crystal	symmetry	system	measured	functional	atomic volume [Å3/atom]
K$_{3}$Bi$_{2}$	C2/c, #15	-	-	DFT-PBE	43.4
Sc3Co2Ge3	Cmcm	-1% biaxial strain in the (001) plane	unstrained Sc3Co2Ge3 (Cmcm): volume 16.76 Å³/atom (diffraction)	DFT-PBEsol	15.8
Zn$_{2}$SSe	P3m1, #156	+1.2% biaxial strain in the (0001) plane	-	PET-OMAD-S (machine-learned potential)	21.1
Pt4GeSi3	Pm	-	-	SevenNet-l3i5 (machine-learned potential)	15.9
Ti$_{4}$CoNi$_{3}$Si$_{4}$	Pm, #6	+1% biaxial strain in the (001) plane	-	DFT-PBE	13.3
Ba$_{3}$Ti$_{2}$SnO$_{9}$	Cmmm, #65	-2.4% uniaxial strain along [100]	-	rigid-ion Morse (force field)	13.1
Ru$_{2}$SnSeS$_{2}$	Pc, #7	+2% uniaxial strain along [010]	-	PET-MAD-S 1.6 (machine-learned potential)	18.1
MgZnS$_{2}$	P-4m2, #115	-	-	MACE-MPA-0+D3(BJ) (machine-learned potential)	20.9